Computed values

HSE06 run on AgGa2Al3 [#12], (010) facet, d_slab = 8.7 Å (remark: doubtful) finished: density of states within about 0.2 eV of the Fermi level = 0.239 states/eV per atom
vdW-DF-cx run on La3IrAu [#63], (110) facet, d_slab = 11.9 Å (remark: doubtful: it includes the strain energy of another functional's geometry) finished: surface energy = 1.28 J/m2
HSE06 run on La2Cu3Al [#194], neutral La antisite on the Al site (LaAl), calculated in a cell of 36 atoms finished: density of states within about 0.4 eV of the Fermi level = 0.495 states/eV per atom
PBEsol run on Na2Mn3Cl8 [#166] finished: largest spin moment on one atom = 4.331 μB
PBEsol run on NaNiO6I [#149] finished: calculated widest gap near the Fermi level = 1.271 eV, calculated gap between filled and empty levels = 1.271 eV
LDA run on K2PtH4 [P42/mnm], (100) surface, 5.6 Å film finished: ionization energy = 5.00 eV
HSE06+D3(BJ) run on NpOI [#129], Te incorporated on the I sublattice (TeI), substituted fraction x = 1/8 (remark: doubtful: it includes the strain energy of another functional's geometry) finished: substitution energy = -1.14 eV
r2SCAN+D4 run on GaAl2N3 [#12], neutral Ga antisite on the Al site (GaAl) (site 1 of 2), calculated in a cell of 48 atoms finished: calculated widest gap near the Fermi level = 3.316 eV, calculated gap between filled and empty levels = 3.316 eV; vs measured: GaAl2N3 (alloy, P63mc): band gap = 4.87 eV (film, optical transmittance and reflectance)
optB88-vdW run on SrHN [#63], (001) facet, d_slab = 10.8 Å finished: ionization energy = 2.93 eV
PBEsol run on Sc4CSb2 [#139], neutral H interstitial (H_i), calculated in a cell of 35 atoms finished: density of states within about 0.4 eV of the Fermi level = 0.680 states/eV per atom
PET-OMat-S (machine-learned potential) run on D03 Fe3Ge, (110) facet, d_slab = 6.0 Å finished: surface energy = 1.77 J/m2
r2SCAN+D3(BJ) run on Cs2Sr2AsBi [#99] finished: calculated widest gap near the Fermi level = 1.408 eV, calculated gap between filled and empty levels = 1.408 eV
r2SCAN run on La2IrRhP2O2 [#115], Mn incorporated on the Rh sublattice (MnRh), substituted fraction x = 1/4 (remark: doubtful) finished: substitution energy = -0.13 eV
SOGGA run on Ti4CO [I41md], (110) surface, 7.4 Å film finished: density of states within about 0.2 eV of the Fermi level = 1.273 states/eV per atom
PET-OMAD-S (machine-learned potential) run on Pd5Au2Zn2 [#12] finished: shear modulus (Hill average) = 48.81 GPa, Young's modulus (Hill average) = 133.5 GPa, Poisson's ratio (Hill average) = 0.367, longitudinal speed of sound in a polycrystal = 4.197 km/s, transverse speed of sound in a polycrystal = 1.923 km/s, elastic Debye temperature = 262.9 K
revTPSS run on Li2Al2SeS3 [C2] finished: calculated band gap = 3.48 eV